Calculated properties

A 2D form of PtS₂ (platinum disulfide) (biaxial strain ε∥ = +4%) was studied in PBE, where its theoretical minimum direct band gap equals 1.544 eV.
RhCuAl₄ (space group Cmmm) was studied in PET-OMat-S (machine-learned potential) (remark: without LO-TO splitting), where its highest Γ-point phonon frequency equals 371 cm-1.
Within PBE0@PBE, α-GeTe (space group R3m) (+1.5% uniaxial strain along [11-20]) is found to have a theoretical minimum direct band gap of 1.236 eV.
Within PBE, CaSO₄ (calcium sulfate) (space group F4̄3m) is found to have a static dielectric constant ε0 of 3.4. Experiment gives CaSO4 (anhydrite, Cmcm) a static permittivity of 6.3 (logging-tool table value, heading misprinted as farads/m).
KYHf₂Se₆ (space group Amm2) was studied in PBEsol, where its average volume per atom equals 27.8 Å3/atom.
Within PBE, HgTe (mercury telluride) (space group F4̄3m) is found to have an average volume per atom of 36.9 Å3/atom. As measured, HgTe (F-43m) has a volume of 33.50 Å³/atom (diffraction).
Fe3Au3O8 (space group R32) (-3% biaxial strain in the (0001) plane) was studied in CHGNet 0.3.0 (machine-learned potential), where its average volume per atom equals 13.1 Å3/atom.
Within r2SCAN, half-Heusler MnPdSb is found to have a lowest zone-center optical phonon frequency (negative if imaginary) of 160.0 cm-1.
Within PET-OMAD-S (machine-learned potential), Hf4C3N (space group R-3m) (+0.5% biaxial strain in the (0001) plane) is found to have an average volume per atom of 12.1 Å3/atom.
ordered W₀.₅Mo₀.₅B₂ (space group P3̄m1) ((0001) in-plane biaxial strain of -1.2%) was studied in PBEsol, where its lattice strain perpendicular to the (0001) planes equals 0.596 %.
W₆ZnSiSe₆ (space group P6̄) was studied in GFN1-xTB (tight binding), where its DOS near EF (about ±0.4 eV) equals 0.103 states/eV per atom.
Within PBEsol, Ta₂NbN₃ (space group P6̄m2) is found to have a unit-cell parameter a of 2.895 angstrom, a lattice parameter c of 17.53 angstrom, a density ρ of 12.97 g/cm3 and a ⟨dNN⟩ of 2.212 angstrom.
Se (selenium) (space group P3₁21) was studied in PBE+D3(BJ), where its lowest zone-center optical phonon frequency (negative if imaginary) equals 125.4 cm-1.
CuGaO2 (space group P3m1) was studied in PBE, where its lowest zone-center optical phonon frequency (negative if imaginary) equals 58.25 cm-1.
Within PBEsol+D3(BJ), Li₄Au₂AlPb (space group R3m) (remark: doubtful: it includes the strain energy of another functional's geometry) is found to have a formation energy of -0.47 eV/atom.
Within MACE-MPA-0 (machine-learned potential), SrPdCdGa₂ (space group P4/nmm) is found to have a formation energy of -0.55 eV/atom.